DFT-r2SCAN gives cubic ZrO2 (space group Fm-3m) a strongest IR peak position of 243 cm^-1, a band strength A of the most intense IR absorption of 3987 km/mol, a ΣI_IR of 3987 km/mol and a highest longitudinal-optic (LO) polar mode frequency of 665 cm^-1. Experimentally, it has a zone-centre LO phonon of 680 cm⁻¹ (fluorite).

DFT-r2SCAN gives V3Sb2 (space group C2/m) a highest lattice vibrational frequency of 279 cm^-1, a ⟨ωph⟩ of 177 cm^-1, a Debye temperature from the first moment of the phonon density of states of 340 K, a largest gap in the phonon spectrum of 0 cm^-1, an energy of zero-point lattice vibrations of 33.0 meV/atom and a specific heat at constant volume at 298 K of 0.294 kJ/(kg K). Experiment gives V3Sb2 (Fe3Sn2-type, rhombohedral, R-3m) a Debye temperature of 237 K (powder, calorimetric, specific heat).

DFT-r2SCAN predicts that NaSrBO3 (space group P21/c) has a Froehlich coupling parameter of the electron polaron of 3.14, an electron polaron binding energy of 170 meV, an electron polaron effective mass of 1.1 m0 and a mean longitudinal optical phonon energy of 51 meV.

r2SCAN+SOC gives electrons in half-Heusler ScPtSb (space group F-43m) (remark: The undoped crystal's own electrons and holes change the coefficient by 10 μV/K or more up to 10¹⁸ per cm³ at 600 K and up to 10¹⁹ at 900 K, and the second set's often at heavier doping and lower temperature too. Those values, of which some even have their sign reversed, hang on the gap, and on giving electrons and holes the same relaxation time. HSE06 gives these bands a gap of 0.79 eV) a Seebeck coefficient (1e+18 cm⁻³ doping, 600 K) of -374 μV K⁻¹, a Seebeck coefficient (1e+19 cm⁻³ doping, 600 K) of -519 μV K⁻¹, a Seebeck coefficient (1e+20 cm⁻³ doping, 600 K) of -328 μV K⁻¹ and a Seebeck coefficient (1e+21 cm⁻³ doping, 600 K) of -144 μV K⁻¹.

r2SCAN+U and HSE06 gives CoV₅O₁₂ (space group P1) a longitudinal e_max of 0.61 C/m², a piezoelectric coefficient d33 maximized over crystal orientation of 5.6 pC/N, a maximum piezoelectric strain constant in shear of 8.7 pC/N, a hydrostatic piezoelectric strain coefficient (magnitude) of 4.1 pC/N, a maximum longitudinal piezoelectric voltage coefficient g33* of 46.1 mV m/N and a maximum piezoelectric coupling k² for the thickness mode of 2.5 %.

DFT-r2SCAN gives La₂O₂Te (space group P6₃/mmc) (at T = 300 K) a phonon frequency below which 50% of the heat is carried for a grain size of 100 nm of 74 cm^-1 and a phonon frequency below which 90% of the heat is carried for a grain size of 100 nm of 122 cm^-1.

r2SCAN+SOC gives mobile holes (h⁺) in LuBi₂O₄Cl (space group P4/mmm) a (PF/τ)_max (300 K) of 13 ×10¹⁰ W/(m K² s), a (PF/τ)_max (600 K) of 36 ×10¹⁰ W/(m K² s) and a (PF/τ)_max (900 K) of 53 ×10¹⁰ W/(m K² s).

HSE06+SOC gives holes in BeGeAs2 (space group I-42d) a Seebeck coefficient (1e+18 cm⁻³ doping, 900 K) of 605 μV K⁻¹, a Seebeck coefficient (1e+19 cm⁻³ doping, 900 K) of 410 μV K⁻¹, a Seebeck coefficient (1e+20 cm⁻³ doping, 900 K) of 226 μV K⁻¹ and a Seebeck coefficient (1e+21 cm⁻³ doping, 900 K) of 92 μV K⁻¹.

DFT-r2SCAN predicts that Hf₅Ge₄ (space group Pnma) has an average Hf vibrational frequency ωav of 122 cm^-1 and an average Ge vibrational frequency ωav of 189 cm^-1.

r2SCAN and r2SCAN+rVV10 predicts that GeSbF₅ (space group P1) has a static dielectric constant κ of 12.

DFT-r2SCAN gives Cu2ZnGeSe4 (space group I-4) a static dielectric constant κ of 14.

PBEsol on HSE06 bands predicts that electron carriers in delafossite CuScO₂ (space group R3̄m) (remark: The mobility isn't shown to be converged with the carriers' mesh of wavevectors; The power factor isn't converged with the carriers' mesh of wavevectors) has an a-axis conductivity mass at 300 K of 0.66 m0 and a c-axis conductivity mass at 300 K of 0.82 m0.